DFT results

1. orthorhombic tridymite (SiO2) [C2221]: DFT (PBE) formation energy -2.69 eV atom⁻¹ [experiment: SiO2 (alpha quartz, P3121): formation enthalpy -910.7 kJ/mol (single crystal, 298.15 K)]
2. HfZrSe6, isolated sheet: DFT (r2SCAN) formation energy -1.19 eV atom⁻¹
3. Hf3Ta5C5 [Cm, No. 8]: DFT (r2SCAN) (remark: doubtful: it includes the strain energy of another functional's geometry) formation energy -0.77 eV atom⁻¹
4. Na3Li3CdBr8 [C2/m, No. 12]: DFT (PBEsol) formation energy -1.52 eV atom⁻¹
5. HfSn3O8 [C2, No. 5]: DFT (PBE) formation energy -1.80 eV atom⁻¹
6. CsRbSnBr2Cl4 [I-4m2, No. 119]: SevenNet-0 (machine-learned potential) formation energy -1.52 eV atom⁻¹
7. Cd4ZnSe4S [Cm, No. 8]: PET-OMAD-S (machine-learned potential) formation energy -0.59 eV atom⁻¹
8. RbZnBr3 [P63/mmc, No. 194]: RPBE formation energy -1.50 eV atom⁻¹
9. HfWCN [P31m, No. 157]: PET-OMAD-S (machine-learned potential) formation energy -0.73 eV atom⁻¹
10. AgAl [R-3m]: MACE-MPA-0 (machine-learned potential) formation energy -0.05 eV atom⁻¹
11. MoPt2-type VPt2: DFT (r2SCAN) (remark: doubtful: it includes the strain energy of another functional's geometry) formation energy -0.59 eV atom⁻¹ [experiment: formation enthalpy -111.6 kJ/mol (direct synthesis calorimetry at 1473 K)]
12. TaWS2Se2 [Pm], sheet, 1 layer: DFT (PBEsol) (remark: doubtful: it includes the strain energy of another functional's geometry) formation energy -0.85 eV atom⁻¹
13. BaSnS2 [P21/c, No. 14]: DFT (PBEsol) (remark: doubtful: it includes the strain energy of another functional's geometry) formation energy -1.33 eV atom⁻¹
14. CsCl-type rhodium aluminide: DFT (PBEsol) (remark: doubtful: it includes the strain energy of another functional's geometry) formation energy -1.06 eV atom⁻¹ [experiment: formation enthalpy -212.7 kJ/mol (powder, direct synthesis calorimetry)]
15. Sn2Ge3CSi4 [Cm, No. 8]: MS2 (remark: doubtful: it includes the strain energy of another functional's geometry) formation energy 0.30 eV atom⁻¹
16. Mg6TeSeO12 [R-3]: DFT (PBEsol) formation energy -2.14 eV atom⁻¹
17. Ga5PAs4 [R3m, No. 160]: MACE-MPA-0 (machine-learned potential) formation energy -0.36 eV atom⁻¹
18. Sn3Si5 [P-43m, No. 215]: PET-OMAD-S (machine-learned potential) formation energy 0.13 eV atom⁻¹
19. Zr3CN2 [P6322]: DFT (r2SCAN) (remark: doubtful: it includes the strain energy of another functional's geometry) formation energy -1.58 eV atom⁻¹
20. Sr3AsBr3 [Pm-3m, No. 221]: PET-OMat-S (machine-learned potential) formation energy -1.93 eV atom⁻¹
21. Al4PSb3 [Pmm2, No. 25]: PBE+D3(BJ) formation energy -0.20 eV atom⁻¹
22. In2PBr [Pmn21, No. 31]: PET-OMat-S+D3(BJ) (machine-learned potential) formation energy -0.36 eV atom⁻¹
23. SnZnSe2 [R3m]: PBE+D3(BJ) formation energy -0.40 eV atom⁻¹
24. PdTe2 (palladium ditelluride) [Pa-3, No. 205]: DFT (PBEsol) formation energy -0.33 eV atom⁻¹ [experiment: PdTe2 (P-3m1): formation enthalpy -75.75 kJ/mol (298.15 K, solution calorimetry)]